First-principles data

| formula | space group | case | method | V/N [Å³/atom] | experimental value |
|---|---|---|---|---|---|
| LaRhBC | P4/nmm | - | DFT (PBEsol) | 14.4 | - |
| AgCuS3Zr | Cmcm | - | DFT (PBEsol) | 17.6 | - |
| B3V2 | Cmcm | - | DFT (PBEsol) | 8.1 | volume = 8.41 Å³/atom (diffraction) |
| ordered ZrSi0.5Ge0.5 | Pmc2_1 | 1 + 1 superlattice | r2SCAN meta-GGA | 18.2 | - |
| Ag2ScAlO4 | P2/m | 1 + 1 superlattice | HISS | 12.3 | - |
| beta-Sn | I4_1/amd | - | PBEsol+D3(BJ) | 25.6 | volume = 27.06 Å³/atom (298 K, diffraction) |
| FePt2W | P4/mmm | - | DFT-LDA | 13.9 | - |
| Nb3Rh | Pm-3n | - | SevenNet-0 (machine-learned potential) | 17.4 | volume = 16.73 Å³/atom (diffraction) |
| AuIn2Sn2Sb | P2/c | 2 + 2 superlattice | r2SCAN meta-GGA | 27.7 | - |
| Hf4SnZn | P4/nmm | 2 + 2 superlattice | HSE06 hybrid DFT | 21.2 | - |
| ordered Zn0.5Cd0.5As2 | F222 | 1 + 1 superlattice | OFR2 | 22.8 | - |
| rutile O2Sn | P4_2/mnm | - | DFT (PBEsol) | 12.2 | volume = 11.92 Å³/atom (diffraction) |